DFT results

Compound	Symmetry	Case	Method	Remark	Result	measured
RbClF2	R-3m	on the lattice of CsClF2	r2SCAN	-	average nearest-neighbor distance 2.162 angstrom; mean distance d_avg of the 6 nearest atoms from the Rb site 3.016 angstrom	-
HfAs2O6F2	P-3m1	on the lattice of HfP2O6F2	r2SCAN+D3(BJ)	doubtful: two programs disagree under rVV10	calculated min. direct gap 4.966 eV	-
Zr6WPt	I4/mmm	-2.4% uniaxial strain along [110], other dimensions held	PBEsol	-	density of states within about 0.2 eV of the Fermi energy 1.042 states/eV per atom; strain energy per atom 7.662 meV per atom; longitudinal stress in uniaxial tension (+) or compression (−) -5.322 GPa	-
CoPt	Pmma	-	PBEsol+SOC	-	density of states within about 0.2 eV of the Fermi energy 1.070 states/eV per atom; largest atomic spin magnetic moment 1.849 Bohr magnetons; highest atom-resolved orbital moment m_L in absolute value 0.088 Bohr magnetons	CoPt (P4/mmm): ordered moment 1.7 μB (powder, for Co, neutron diffraction)
MoTa4NbC6	P3m1	-	PET-MAD-S 1.6 (machine-learned potential)	-	G_VRH 134.9 GPa; VRH Young's modulus 345.1 GPa; elastic constant C11 431.1 GPa; elastic constant C12 149.4 GPa; elastic constant C13 202.0 GPa; elastic constant C33 376.5 GPa	-
CaSnO3	Imma	-	PBEsol	-	atomic volume 12.5 Å³/atom	CaSnO3 (Pm-3m): volume 10.97 Å³/atom (diffraction)
RbHO	Cmc21	-	LDA	-	average high-frequency dielectric constant 2.666; direction-averaged n(0) 1.633	-
Ru2GeSi	Fm-3m	-	MACE-MPA-0 (machine-learned potential)	-	G_VRH 97.27 GPa; VRH Young's modulus 262.4 GPa; elastic constant C11 487.7 GPa; elastic constant C12 189.2 GPa; elastic constant C44 72.56 GPa; Poisson's ratio (Voigt–Reuss–Hill average) 0.349	-
GaAlPBi	P-4m2	-	mBEEF	-	heat of formation -0.19 eV/atom	-
NaAlI4	I-4	-	PET-OMAD-S+D3(BJ) (machine-learned potential)	-	lowest zone-centre optic mode frequency (negative when imaginary) 20.69 cm^-1	-
V3ReW2P6	P-31m	-	PBEsol	-	polycrystalline longitudinal elastic wave velocity v_l 6.853 km/s; transverse elastic wave velocity in the polycrystal 4.098 km/s; Debye characteristic temperature from elastic data 568.2 K	-
MgLiVO4	Cmcm	at 5 GPa	PBEsol	-	lowest zone-centre optic mode frequency (negative when imaginary) 107.0 cm^-1; average high-frequency dielectric constant 3.698; direction-averaged n(0) 1.923	-